Simulation summary

| Crystal | Space group | Case | Method | Remark | Result | observed |
|---|---|---|---|---|---|---|
| Cu<sub>2</sub>AlSe<sub>2</sub>S | P-3m1 | spin-paired calculation | HSE06 | - | V/N 20.4 Å³/atom | - |
| Zr<sub>4</sub>CN<sub>3</sub> | R-3m | - | r2SCAN+rVV10 | - | V/N 12.3 Å³/atom | - |
| YMoO<sub>3</sub> (yttrium molybdenum oxide) | R-3 | - | r2SCAN+U | - | largest atomic magnetic moment 1.77 μB; volume magnetization μ<sub>0M</sub> 0.00 T; magnetic energy difference ΔE = E<sub>other</sub> − E<sub>FM</sub> (lowest-energy other order) -53 meV per magnetic atom | - |
| intermetallic Ni<sub>2</sub>Pt | I4<sub>1</sub>/amd | - | r2SCAN | - | mass per unit volume 14.04 g/cm^3; formation energy ΔE<sub>cp</sub> relative to the most competing phases 5 meV per atom; atomization energy per atom 5.09 eV per atom; DOS at E<sub>F</sub> 1.20 per eV per atom | - |
| AgCuAl<sub>2</sub>Te<sub>2</sub>Se<sub>2</sub> | C2 | (20-1) surface | r2SCAN+rVV10 | - | specific surface energy 0.46 J/m² | - |
| intermetallic MgHfIr<sub>2</sub> | Fm-3m | (110) surface | r2SCAN | - | E<sub>ads</sub> of CO (r2SCAN) -2.483 eV | - |
| intermetallic Sr<sub>2</sub>MgBi<sub>2</sub> | Cmc2<sub>1</sub> | - | HSE06 | - | computed energy gap 1.01 eV | - |
| TmMoO<sub>4</sub> (thulium molybdenum oxide) | P-1 | (010) surface | r2SCAN | - | specific surface energy 1.03 J/m² | - |
| BaAgAs | P63/mmc | (10-13) surface | r2SCAN | - | specific surface energy 0.71 J/m² | - |
| Al2Ge2O7 | C2/c | - | r2SCAN | - | V/N 11.5 Å³/atom | volume = 11.39 Å³/atom (diffraction) |
| Hg2CdZnS4 | I-4 | carriers: both | HSE06 | - | smallest HSE06-calculated vertical energy distance from the hole band to the next band near the VB edge 0.00 eV | - |
| Ba<sub>3</sub>Ru<sub>2</sub>O<sub>9</sub> (barium ruthenium oxide) | R-3c | - | r2SCAN | - | net magnetic moment μ 0.29 μB per atom | - |
| Ca<sub>2</sub>AsO<sub>3</sub>N | Pnma | - | r2SCAN | - | net magnetic moment μ 0.00 μB per atom | - |
| Rh<sub>2</sub>Si (rhodium silicide) | I4/mcm | (110) surface | r2SCAN | - | specific surface energy 2.13 J/m² | - |
| AgInS2 | Pna21 | Pd on In's site | r2SCAN, against HSE06's band edges | - | donor level below the CBM 1.14 eV; acceptor ionization energy ΔE<sub>A</sub> from the valence band edge 1.14 eV; distance of the deepest charge transition level from the closer band edge 0.47 eV | - |
| NiGe(BO<sub>3</sub>)<sub>2</sub> | R-3 | - | r2SCAN+U | - | computed direct band gap 4.62 eV | - |
| Ba1 Ni1 O2 | Cmcm, No. 63 | H interstitial | r2SCAN+U | - | E<sub>b</sub> of one added H atom -0.10 eV; excess volume of the cell with one added H atom over the pristine cell 4.0 Å³; net cell magnetic moment change ΔM for one added H atom 3 μB | - |
| Pb<sub>16</sub>AuZr<sub>15</sub>O<sub>48</sub> (lead gold zirconium oxide) | P1 | - | r2SCAN | the magnetic order is undecided | largest atomic magnetic moment 0.34 μB; volume magnetization μ<sub>0M</sub> 0.01 T; magnetic energy difference ΔE = E<sub>other</sub> − E<sub>FM</sub> (lowest-energy other order) 0.0 meV per magnetic atom | - |
| delafossite AgFeO<sub>2</sub> | R-3m | - | HSE06 | - | formation energy -1.13 eV per atom | - |
| ilmenite-type NaNbO<sub>3</sub> | - | (10-17) surface | r2SCAN | - | specific surface energy 0.56 J/m² | - |
| La<sub>9</sub>Ni<sub>5</sub>O<sub>19</sub> (lanthanum nickel oxide) | Fmm2 | - | r2SCAN+U | - | largest atomic magnetic moment 1.61 μB; volume magnetization μ<sub>0M</sub> 0.00 T; magnetic energy difference ΔE = E<sub>other</sub> − E<sub>FM</sub> (lowest-energy other order) -5 meV per magnetic atom | - |
| chalcopyrite CuGaS<sub>2</sub> | - | - | HSE06 | - | computed direct band gap 2.15 eV; mass per unit volume 4.32 g/cm^3; formation energy ΔE<sub>cp</sub> relative to the most competing phases -103 meV per atom | band gap = 2.5 eV (chalcopyrite, 298 K, direct), density = 4.35 g/cm³ (chalcopyrite) |
| intermetallic Ti<sub>6</sub>Co<sub>7</sub> | R-3m | - | r2SCAN | - | bulk modulus B 165 GPa | - |
| Ge-II | - | (321) surface | r2SCAN | - | specific surface energy 0.47 J/m² | Ge (Fd-3m): surface energy = 1.06 J/m² ({111} implied) |
| Sm<sub>2</sub>PdO<sub>4</sub> (samarium palladium oxide) | I4/mmm | - | r2SCAN | - | bulk modulus B 155 GPa | - |
| BaAs<sub>2</sub>O<sub>6</sub> | C2/c | - | r2SCAN | - | formation energy -1.90 eV per atom | - |
| Cu(H<sub>2</sub>PO<sub>2</sub>)<sub>2</sub> | P2<sub>1</sub>/c | - | r2SCAN+rVV10 | - | interlayer sliding barrier 5.18 meV Å⁻²; energy barrier for interlayer sliding at the more resistant gap if two exist 5.18 meV Å⁻² | - |
| Sr<sub>2</sub>HfS<sub>4</sub> (strontium hafnium sulfide) | Pbam | - | r2SCAN, of the electrons alone, at long wavelengths | - | refr. index 2.321; Δn 0.199 | - |
| ordered GeTe<sub>0.875</sub>Se<sub>0.125</sub> | R3m | - | HSE06 with spin-orbit coupling where it matters, at 300 K | - | valence-band DOS effective mass m<sub>d</sub>* from HSE06 1.00 m₀ | - |
| MgSiF<sub>6</sub> | R-3 | - | r2SCAN+rVV10 | - | G 48 GPa; elastic modulus 102 GPa | - |
| Pb<sub>3</sub>GeTe<sub>4</sub> | Pm-3m | - | HSE06 | - | computed direct band gap 0.59 eV; computed band gap with SOC 0.06 eV | - |
| K<sub>4</sub>TeO<sub>5</sub> | I4 | - | HSE06 | - | computed direct band gap 3.56 eV; computed band gap with SOC 3.52 eV | - |